Simulation summary

With r²SCAN, we obtain for Mg2SnHg2S5 in R3m (at 8 GPa) a mean atomic volume of 18.6 Å^3/atom.
With SevenNet-0 (machine-learned potential), we obtain for CaNi2Sb2 in I4/mmm a mean atomic volume of 20.5 Å^3/atom.
Calculations on TaSn2 in Fddd with PBEsol yield a mean atomic volume of 21.9 Å^3/atom. Experimentally, TaSn2 (Fddd) has a volume of 22.04 Å³/atom (diffraction).
With EAM (force field), we obtain for L12 trinickel aluminide ((001)-plane biaxial strain: +2%) a mean atomic volume of 11.0 Å^3/atom.
Calculations on Ge2N4Si in I-42d with HSE06 yield a mean atomic volume of 10.6 Å^3/atom.
With r²SCAN, we obtain for YCuSi in P63/mmc a mean atomic volume of 18.6 Å^3/atom. Measurements on it find a volume of 18.49 Å³/atom (diffraction).
Calculations on Co8PtRh in P4/m with r²SCAN yield a mean atomic volume of 11.8 Å^3/atom.
With PET-OMat-S (machine-learned potential), we obtain for Ag3IrNi4 in P3m1 a mean atomic volume of 13.9 Å^3/atom.
With HSE06, we obtain for BaIn6Mg2Sr in C222 ((001)-plane biaxial strain: -1.5%) a mean atomic volume of 28.3 Å^3/atom.
With LDA, we obtain for Ag3AlLa2Sn4 in P-4m2 a mean atomic volume of 23.1 Å^3/atom.
Calculations on AuCl3 (auric chloride) in P21/c with r²SCAN+D3(BJ) yield a mean atomic volume of 25.9 Å^3/atom. Measurements on it find a volume of 26.81 Å³/atom (diffraction).
Calculations on Ga3InPSb3 in Amm2 ((100)-plane biaxial strain: +3%) with rSCAN yield a mean atomic volume of 29.3 Å^3/atom.